Crystal	Space group	System	Method	Result	expt.
NaMgAs	P4/nmm, tetragonal	-	r2SCAN	bulk modulus 37 GPa	-
sulvanite-type Cu₃TaSe₄	P-43m, cubic	uniaxial strain ∥ [111]: -1%	PET-OMat-S (machine-learned potential)	volume 23.2 Å³/atom	-
Li4SiCS6	C2	-	PBEsol	hole mass (harmonic mean over directions) 0.961 m_e	-
θ-Al2Cu	I4/mcm	-	optB86b-vdW	volume 14.7 Å³/atom	volume 14.96 Å³/atom (diffraction)
Mg₃CuO₄	Cm, monoclinic	-	MACE-MPA-0 (machine-learned potential)	volume 11.3 Å³/atom	-
ZrTiCo₂As₂	P-4m2, tetragonal	-	PBEsol	energy of formation -0.91 eV/atom	-
Pt₂NiAg₂Cu₇	Pmmm, orthorhombic	(001) biaxial strain, ε∥ = -3.6%, ε⊥ = 0	PBE	calculated band gap 0.00 eV	-
CrSbO₂F₂	C2/c, monoclinic	-	PBE+U	largest spin moment on one atom 2.900 μB	-
SiO₂	P6₂22, hexagonal	(11-20) plane strained biaxially by -3%	PET-OMAD-S (machine-learned potential)	volume 13.5 Å³/atom	unstrained SiO2 (P6222): volume 13.23 Å³/atom (diffraction)
TiMoAl6	Cmmm	-	PET-MAD-S 1.6 (machine-learned potential)	volume 15.2 Å³/atom	-
SrBr₂	Fm-3m, cubic	fixed SrCl₂ cell	r2SCAN	bulk modulus 63 GPa	-
TaNbP₂	Imm2, orthorhombic	-	SevenNet-l3i5+D3(BJ) (machine-learned potential)	energy of formation -1.05 eV/atom	-
GeSi5	Pm	+3.6% shear strain between [010] and [001]	PBEsol	mean distance to the nearest neighbour 2.353 Å; shortest distance from Ge to its first shell of neighbours 2.376 Å; longest distance from Ge to its first shell of neighbours 2.398 Å	-
TiSiC₂	R3m, rhombohedral	uniaxial strain ∥ [0001]: +1.6%	r2SCAN+D3(BJ)-ATM	lowest optical phonon at the zone centre (negative if imaginary) 177.0 cm⁻¹	-
Ta4V3C7	R-3m	-	PET-MAD-S 1.6 (machine-learned potential)	lowest optical phonon at the zone centre (negative if imaginary) 61.66 cm⁻¹	-
Zn₂NI	P3m1, trigonal	-	PET-OMAD-S+D3(BJ) (machine-learned potential)	bulk modulus 58 GPa	-
ScInN₂	P4/mmm, tetragonal	-	PBEsol	bulk modulus 194 GPa	-
WSe2	-	sheet, +2% biaxial strain in its plane	PBE	energy relative to the unstrained cell 10.80 meV/atom; mean in-plane stress, positive in tension 2.620 N/m	-
La₂YTaO₇	Cmmm, orthorhombic	at 10 GPa	PET-OMat-S (machine-learned potential)	volume 14.0 Å³/atom	-
rock-salt SnSe	Fm-3m, cubic	(001) plane strained biaxially by +2%	PBE	energy relative to the unstrained cell 8.481 meV/atom; mean in-plane stress, positive in tension 2.326 GPa	-
KLaNb2O6	P4/mmm	+5.4% shear strain between [001] and [100]	PBE	density of states within about 0.2 eV of the Fermi level 0.297 states/eV per atom; energy relative to the unstrained cell 7.563 meV/atom; shear stress 3.429 GPa	-
BaSrHfTiO₆	F-43m, cubic	-	MACE-MPA-0 (machine-learned potential)	volume 13.6 Å³/atom	-
NaLaZr2O6	Pmm2	at 9 GPa	HSE06@PBE	calculated band gap 5.37 eV	-
Li₉Ge₄	P6₃/mmc, hexagonal	uniaxial strain ∥ [0001]: -1.2%	PBE	volume 15.7 Å³/atom	unstrained Li9Ge4 (Cmcm): volume 16.61 Å³/atom (diffraction)
Pb₂BiNbO₆	Amm2, orthorhombic	-	SevenNet-0 (machine-learned potential)	volume 17.9 Å³/atom	-
2H-PbI₂	-	(0001) plane strained biaxially by -1.5%	PBE0	calculated smallest direct gap 3.569 eV	unstrained PbI2 (P-3m1): band gap 2.6 eV (300 K)
Eu₂AgCuP₂	P-6m2, hexagonal	-	PBEsol	lattice constant a 4.157 Å; lattice constant c 7.914 Å; density 7.534 g/cm³; mean distance to the nearest neighbour 2.626 Å	-
Ge₃Si₃N₈	R-3m, rhombohedral	+3.6% uniaxial deformation along [1-100], cell otherwise fixed	PET-OMat-S (machine-learned potential)	energy relative to the unstrained cell 20.13 meV/atom; uniaxial stress, positive in tension 18.45 GPa	-
RuNiSi₄	P4/mmm, tetragonal	-	PBEsol	density of states within about 0.2 eV of the Fermi level 0.340 states/eV per atom; shear modulus (Hill average) 46.51 GPa; Young's modulus (Hill average) 127.8 GPa; elastic constant C11 215.6 GPa; elastic constant C12 127.9 GPa; elastic constant C13 156.4 GPa	-
W2MoSi4Ge2	C2	-3.6% biaxial strain in the (001) plane, other dimensions held	PBE	energy relative to the unstrained cell 59.12 meV/atom; mean in-plane stress, positive in tension -20.36 GPa	-
AuAl2Bi2	C2/c	-	MACE-MPA-0 (machine-learned potential)	lowest optical phonon at the zone centre (negative if imaginary) 28.68 cm⁻¹	-
Na₃Cl₂Br	I4/mmm, tetragonal	(110) plane strained biaxially by +1%	PW91	volume 25.2 Å³/atom	-